Calculated properties

Formula	Symmetry	System	Method	Remark	Result	expt.
SrNiIn	Pnma	-	HSEsol+SOC	-	calculated band gap 0.00 eV	-
BaSrSnO₄	Cmcm	-	r2SCAN meta-GGA	-	formation energy -2.65 eV/atom	-
Ti₃VMoC₅	Cm	-	MS0	-	electronic density of states near the Fermi level (within about 0.2 eV) 0.296 states/eV per atom	-
TaVCN	R-3m	-	DFT (PBEsol)	-	electronic density of states near the Fermi level (within about 0.2 eV) 0.404 states/eV per atom	-
ZrIr2Co	P4/mmm	-1.2% biaxial strain in the (100) plane	HSE06 hybrid DFT	-	calculated band gap 0.00 eV	-
Zr5Ta	P-62m	-	PET-OMAD-S (machine-learned potential)	-	formation energy 0.08 eV/atom	-
Hg₂CaGe	Fm-3m	-	PET-OMAD-S (machine-learned potential)	without LO-TO splitting	highest-frequency Γ mode without LO–TO splitting 168 1/cm	-
Ta₂RuAl₃	P6₃/mmc	-	DFT (PBEsol)	-	calculated band gap 0.00 eV	-
LuTaO₄	Cmc2₁	-	optPBE-vdW	-	atomic volume 13.4 A^3/atom	LuTaO4 (P2/c): volume = 11.92 Å³/atom (diffraction)
chalcopyrite-type ZnSnP₂	-	+2% biaxial strain in the (110) plane	DFT (PBEsol)	-	energy relative to the unstrained structure 8.025 meV/atom; half-trace of the in-plane stress tensor (compression negative) 2.920 GPa	-
Pb₄SSeTe₂	Imm2	-	HLE16	-	calculated band gap 1.26 eV	-
VHfCN	R3m	+1.5% uniaxial strain along [1-100], other dimensions held	r2SCAN meta-GGA	-	mean nearest-neighbour distance 2.158 Å; minimum distance from V to its nearest neighbors 2.111 Å; longest V–neighbour distance in the first coordination sphere 2.212 Å	-
Pb₂SnS₃	P-3m1	-	MACE-MPA-0 (machine-learned potential)	-	atomic volume 26.5 A^3/atom	-
α-N	Pa-3	-1.2% uniaxial strain along [110]	TASK	-	electron effective mass m* 2.29 m_e	-
MnFePt₆Ni	Fmm2	-	r2SCAN meta-GGA	-	electronic density of states near the Fermi level (within about 0.2 eV) 0.555 states/eV per atom; spin polarization around the Fermi energy -11.85 %; maximum local spin moment 3.954 Bohr magnetons	-
BaAl2SnO6	P4/mmm	at 8 GPa	HSE06 hybrid DFT	-	calculated band gap 0.74 eV	-
ScCuGa₂	Cmcm	-	DFT (PBEsol)	-	lowest optical-branch frequency at the BZ center (negative for an imaginary mode) 83.28 1/cm	-
InGa3P4	P-4m2	-	DFT (PBEsol)	-	atomic volume 21.3 A^3/atom	-
MnGe₄Se₅	Immm	-	SevenNet-l3i5 (machine-learned potential)	-	atomic volume 22.3 A^3/atom	-
C6H14P4O4Te2	P-1	+2.4% biaxial strain in the (001) plane, other dimensions held	rVV10	-	electron effective mass m* 1.01 m_e	-
HfS₂Br₂	C2/m	-	rev-vdW-DF2	-	calculated minimum direct energy gap 1.610 eV	-
Pt₄PdNi₅	P4/mmm	-	DFT-LDA	-	formation energy -0.05 eV/atom	-
Ba₂TiGeO₆	P4/mmm	on the lattice of Ba2ZrGeO6	GW (G0W0 from HSE06)	-	absorption edge at α = 10 μm⁻¹ 4.481 eV; optical reflectivity at a wavelength of 589 nm 14.30 %; real part of the complex refractive index at 589 nm 2.217; Im(ñ) at 589 nm 0.000; real part of the complex refractive index at 193 nm 1.889; Im(ñ) at 193 nm 0.920	-
CoPd₂AuIn₂	P-4m2	-	MACE-MPA-0 (machine-learned potential)	-	lowest optical-branch frequency at the BZ center (negative for an imaginary mode) 39.29 1/cm	-
Cu₂CdSnS₄	P1	-	DFT (PBEsol)	-	formation energy -0.36 eV/atom	-
NiAs-type TiTe	P6₃/mmc	-	DFT (PBEsol)	-	electronic density of states near the Fermi level (within about 0.2 eV) 0.639 states/eV per atom; mean Fermi velocity ⟨v_F⟩ 2.131 10⁵ m/s	-
NiPt₃Te₄	Fmmm	-	DFT-LDA	-	formation energy -0.10 eV/atom	-
trigonal Ge₂Bi₂Te₅	-	-0.8% biaxial strain in the (0001) plane	rev-vdW-DF2	-	atomic volume 31.0 A^3/atom	-
TaP	Cmcm	-	DFT (PBEsol)	doubtful: two programs disagree under PBEsol	Im(ñ) at 589 nm 3.166	-
hexagonal TaB₂	-	+2.4% uniaxial strain along [11-20]	PET-MAD-S 1.6 (machine-learned potential)	-	atomic volume 9.2 A^3/atom	unstrained TaB2 (P6/mmm): volume = 8.81 Å³/atom (diffraction)
MgMn2O4	Fd-3m	on the lattice of MgNi2O4	OFR2	-	electronic density of states near the Fermi level (within about 0.4 eV) 0.701 states/eV per atom; spin polarization around the Fermi energy 57.45 %; maximum local spin moment 3.512 Bohr magnetons	-
Ca4HgPb2	R-3m	-	DFT (PBEsol)	-	atomic volume 31.1 A^3/atom	-